Calculated properties

- SnGeSi4 [P3m1]: HSE06 shear modulus (Hill average) 54.79 GPa, Young's modulus (Hill average) 133.8 GPa, elastic constant C11 157.5 GPa, elastic constant C12 43.57 GPa, elastic constant C13 35.63 GPa, elastic constant C33 176.0 GPa
- Ti2N2O [I4/mmm]: SevenNet-l3i5 (machine-learned potential) shear modulus (Hill average) 30.29 GPa, Young's modulus (Hill average) 86.04 GPa, elastic constant C11 197.5 GPa, elastic constant C12 187.8 GPa, elastic constant C13 143.9 GPa, elastic constant C33 277.4 GPa
- Al4AsTe3 [I4/mmm]: SevenNet-0 (machine-learned potential) shear modulus (Hill average) 21.24 GPa, Young's modulus (Hill average) 51.73 GPa, elastic constant C11 96.38 GPa, elastic constant C12 -2.37 GPa, elastic constant C13 12.76 GPa, elastic constant C33 45.39 GPa
- Zr3CoNi2Zn3 [P-62m]: PET-OMat-S (machine-learned potential) shear modulus (Hill average) 42.04 GPa, Young's modulus (Hill average) 113.6 GPa, elastic constant C11 176.5 GPa, elastic constant C12 99.86 GPa, elastic constant C13 111.7 GPa, elastic constant C33 149.4 GPa
- BaAlSiF [P4/nmm]: PBEsol shear modulus (Hill average) 30.99 GPa, Young's modulus (Hill average) 78.06 GPa, elastic constant C11 95.47 GPa, elastic constant C12 39.56 GPa, elastic constant C13 37.95 GPa, elastic constant C33 70.81 GPa
- Sr4Sn2Si3Ge [Cm]: PET-OMat-S (machine-learned potential) shear modulus (Hill average) 23.88 GPa, Young's modulus (Hill average) 59.42 GPa, highest zone-centre vibration of the computed cell 360.5 cm⁻¹, energy of mixing from Sr2SnGe2 and Sr2SnSi2 in the Cmmm structure 3.864 meV/atom, Poisson's ratio (Hill average) 0.244, longitudinal speed of sound in a polycrystal 3.972 km/s
- Ba3Pd3Zn3Ga2Si [Cm]: PET-OMAD-S (machine-learned potential) shear modulus (Hill average) 19.62 GPa, Young's modulus (Hill average) 52.12 GPa, highest zone-centre vibration of the computed cell 303.6 cm⁻¹, energy of mixing from BaPdZnGa and BaPdZnSi in the R3m structure -0.791 meV/atom, Poisson's ratio (Hill average) 0.328, longitudinal speed of sound in a polycrystal 3.450 km/s
- NaLa2AgTe4 [P2/m]: MACE-MPA-0 (machine-learned potential) shear modulus (Hill average) 9.22 GPa, Young's modulus (Hill average) 25.05 GPa, Poisson's ratio (Hill average) 0.359, longitudinal speed of sound in a polycrystal 2.717 km/s, transverse speed of sound in a polycrystal 1.274 km/s, elastic Debye temperature 132.3 K
- SrY2O4 [Cmcm]: PET-OMAD-S+D3(BJ) (machine-learned potential) shear modulus (Hill average) 63.84 GPa, Young's modulus (Hill average) 164.4 GPa, Poisson's ratio (Hill average) 0.288, longitudinal speed of sound in a polycrystal 6.251 km/s, transverse speed of sound in a polycrystal 3.411 km/s, elastic Debye temperature 467.2 K [experimental value: SrY2O4 (Pnma): shear modulus 64 GPa (polycrystal, 99% dense, ultrasonic pulse-echo), Young's modulus 162 GPa (polycrystal, 99% dense, ultrasonic pulse-echo), longitudinal speed of sound 6.175 km/s (polycrystal, 99% dense, ultrasonic pulse-echo), transverse speed of sound 3.479 km/s (polycrystal, 99% dense, ultrasonic pulse-echo), Debye temperature 471 K (ceramic, from elastic constants, 98.8% dense, sound velocity)]
- BaCaW2O8 [I-4]: PET-MAD-S 1.6 (machine-learned potential) shear modulus (Hill average) 29.57 GPa, Young's modulus (Hill average) 78.28 GPa, highest zone-centre vibration of the computed cell 939.0 cm⁻¹, energy of mixing from CaWO4 and BaWO4 in the I41/a structure 34.26 meV/atom, Poisson's ratio (Hill average) 0.324, longitudinal speed of sound in a polycrystal 4.260 km/s
- GaAl4As2N3 [C2]: PET-OMAD-S (machine-learned potential) shear modulus (Hill average) 72.78 GPa, Young's modulus (Hill average) 182.9 GPa, Poisson's ratio (Hill average) 0.257, Vickers hardness (empirical estimate) 10.99 GPa, longitudinal speed of sound in a polycrystal 7.237 km/s, transverse speed of sound in a polycrystal 4.141 km/s
- AgZnAsO4 [I-4]: PBEsol shear modulus (Hill average) 15.66 GPa, Young's modulus (Hill average) 42.23 GPa, elastic constant C11 79.40 GPa, elastic constant C12 60.49 GPa, elastic constant C13 38.82 GPa
- Pd3CuSn2 [P4/mmm]: MACE-MPA-0 (machine-learned potential) shear modulus (Hill average) 22.08 GPa, Young's modulus (Hill average) 62.06 GPa, elastic constant C11 129.4 GPa, elastic constant C12 110.3 GPa, elastic constant C13 92.03 GPa, elastic constant C33 136.7 GPa
- Ba2SrV2O8 [R-3m]: PET-MAD-S 1.6 (machine-learned potential) shear modulus (Hill average) 32.17 GPa, Young's modulus (Hill average) 85.04 GPa, elastic constant C11 108.7 GPa, elastic constant C12 52.93 GPa, elastic constant C13 59.42 GPa, elastic constant C33 172.0 GPa
- ZrAgZn2 [Fm-3m]: PET-OMat-S (machine-learned potential) shear modulus (Hill average) 39.27 GPa, Young's modulus (Hill average) 104.4 GPa, elastic constant C11 137.3 GPa, elastic constant C12 84.12 GPa, elastic constant C44 50.99 GPa, Poisson's ratio (Hill average) 0.329
- CdHfSb [P4/nmm]: PET-OMat-S (machine-learned potential) shear modulus (Hill average) 29.15 GPa, Young's modulus (Hill average) 76.59 GPa, elastic constant C11 84.76 GPa, elastic constant C12 53.39 GPa, elastic constant C13 52.35 GPa, elastic constant C33 148.2 GPa
- LaScPS [R3m]: PET-OMAD-S (machine-learned potential) shear modulus (Hill average) 45.12 GPa, Young's modulus (Hill average) 115.9 GPa, elastic constant C11 140.9 GPa, elastic constant C12 57.26 GPa, elastic constant C13 66.84 GPa, elastic constant C33 143.0 GPa
- K2NaIBr2 [Immm]: PET-OMat-S (machine-learned potential) shear modulus (Hill average) 7.14 GPa, Young's modulus (Hill average) 18.17 GPa, highest zone-centre vibration of the computed cell 121.2 cm⁻¹, energy of mixing from K2NaI3 and K2NaBr3 in the Immm structure 7.576 meV/atom, Poisson's ratio (Hill average) 0.272, longitudinal speed of sound in a polycrystal 2.794 km/s
- Cd2ZrO4 [Imma]: SevenNet-0 (machine-learned potential) shear modulus (Hill average) 34.51 GPa, Young's modulus (Hill average) 94.31 GPa, Poisson's ratio (Hill average) 0.366, longitudinal speed of sound in a polycrystal 5.189 km/s, transverse speed of sound in a polycrystal 2.383 km/s, elastic Debye temperature 325.4 K
- cubic KTaO3, initial space group P4mm: PBEsol shear modulus (Hill average) 128.9 GPa, Young's modulus (Hill average) 319.5 GPa, elastic constant C11 456.0 GPa, elastic constant C12 78.13 GPa, elastic constant C44 99.41 GPa [experimental value: shear modulus 124 GPa, Young's modulus 316 GPa, C11 431 GPa (cubic, single crystal, 298 K), C12 103 GPa (cubic, single crystal, 298 K), C44 99 GPa (cubic perovskite, single crystal, Brillouin scattering)]
- LaPt3Cu2 [P6/mmm]: MACE-MPA-0 (machine-learned potential) shear modulus (Hill average) 61.62 GPa, Young's modulus (Hill average) 162.5 GPa, elastic constant C11 244.4 GPa, elastic constant C12 110.4 GPa, elastic constant C13 96.65 GPa, elastic constant C33 245.9 GPa
- Li2LaGaO4 [I-42m]: MACE-MPA-0 (machine-learned potential) shear modulus (Hill average) 46.28 GPa, Young's modulus (Hill average) 121.2 GPa, elastic constant C11 223.1 GPa, elastic constant C12 68.43 GPa, elastic constant C13 76.27 GPa, elastic constant C33 114.2 GPa
- RbK2P [Fm-3m]: PBEsol shear modulus (Hill average) 9.03 GPa, Young's modulus (Hill average) 22.99 GPa, elastic constant C11 23.31 GPa, elastic constant C12 13.64 GPa, elastic constant C44 13.71 GPa
- BeO [P63/m]: PET-OMAD-S (machine-learned potential) shear modulus (Hill average) 95.27 GPa, Young's modulus (Hill average) 240.7 GPa, energy relative to the P42/mnm structure 53.14 meV/atom, Poisson's ratio (Hill average) 0.263, longitudinal speed of sound in a polycrystal 10.79 km/s, transverse speed of sound in a polycrystal 6.114 km/s [experimental value: BeO (P63mc): shear modulus 159 GPa (298 K, polycrystal average from single-crystal values), Young's modulus 310 GPa (ceramic), transverse speed of sound 7.3 km/s; BeO (hexagonal, P63mc): Poisson's ratio 0.26 (ceramic, 99.5% pure); BeO (wurtzite, P63mc): longitudinal speed of sound 12.391 km/s (298 K, Hill average of single-crystal elastic constants, ultrasonic pulse)]
- LaPtIn3 [I4mm]: MACE-MPA-0 (machine-learned potential) shear modulus (Hill average) 21.00 GPa, Young's modulus (Hill average) 57.20 GPa, elastic constant C11 89.36 GPa, elastic constant C12 55.41 GPa, elastic constant C13 61.35 GPa, elastic constant C33 88.15 GPa
- Ta5Fe [P4/mmm]: EAM (force field) shear modulus (Hill average) 59.65 GPa, Young's modulus (Hill average) 160.5 GPa, elastic constant C11 207.6 GPa, elastic constant C12 152.9 GPa, elastic constant C13 145.2 GPa, elastic constant C33 263.1 GPa
- Ti6Al2C [Fm-3m]: MACE-MPA-0 (machine-learned potential) shear modulus (Hill average) 53.68 GPa, Young's modulus (Hill average) 143.3 GPa, elastic constant C11 174.0 GPa, elastic constant C12 130.3 GPa, elastic constant C44 96.37 GPa, Poisson's ratio (Hill average) 0.335
- AgCuZn2 [Pmm2]: PET-OMAD-S (machine-learned potential) shear modulus (Hill average) 39.78 GPa, Young's modulus (Hill average) 107.4 GPa, Poisson's ratio (Hill average) 0.349, longitudinal speed of sound in a polycrystal 4.349 km/s, transverse speed of sound in a polycrystal 2.092 km/s, elastic Debye temperature 291.9 K
- In5P2AsSb2 [R3m]: PET-MAD-S 1.6 (machine-learned potential) shear modulus (Hill average) 24.35 GPa, Young's modulus (Hill average) 63.28 GPa, elastic constant C11 87.62 GPa, elastic constant C12 35.71 GPa, elastic constant C13 31.39 GPa, elastic constant C33 101.0 GPa
- MgCd2STe2 [C2]: PET-OMat-S (machine-learned potential) (remark: doubtful) shear modulus (Hill average) 16.33 GPa, Young's modulus (Hill average) 43.63 GPa, Poisson's ratio (Hill average) 0.336, longitudinal speed of sound in a polycrystal 3.558 km/s, transverse speed of sound in a polycrystal 1.770 km/s, elastic Debye temperature 193.6 K
- GaAlAs2 [P2/m]: r2SCAN shear modulus (Hill average) 42.28 GPa, Young's modulus (Hill average) 105.0 GPa, Poisson's ratio (Hill average) 0.242, Vickers hardness (empirical estimate) 6.385 GPa, longitudinal speed of sound in a polycrystal 5.332 km/s
- Ba2PdH4 [I4/mmm]: PBEsol shear modulus (Hill average) 12.60 GPa, Young's modulus (Hill average) 33.69 GPa, elastic constant C11 68.42 GPa, elastic constant C12 19.35 GPa, elastic constant C13 20.89 GPa